Calculated properties

When AgIn3 (I4/mmm) (biaxially strained by +2% in the (001) plane) is calculated with GGA-PBEsol, the cell volume per atom is 22.9 Å³/atom.
When Al3Fe (Pm-3m) is calculated with r²SCAN (remark: doubtful), the cell volume per atom is 13.3 Å³/atom.
Experiment gives CrSe (P63/mmc) a volume of 17.97 Å³/atom (diffraction). We ran MACE-MPA-0 (machine-learned potential) on chromium monoselenide (CrSe) (P6_3/mmc) (remark: not the ground state) and found that its cell volume per atom is 19.1 Å³/atom.
We ran GGA-PBEsol on ordered Ge0.5Si2.5N4 (I-4) (4 GPa) and found that its cell volume per atom is 9.7 Å³/atom.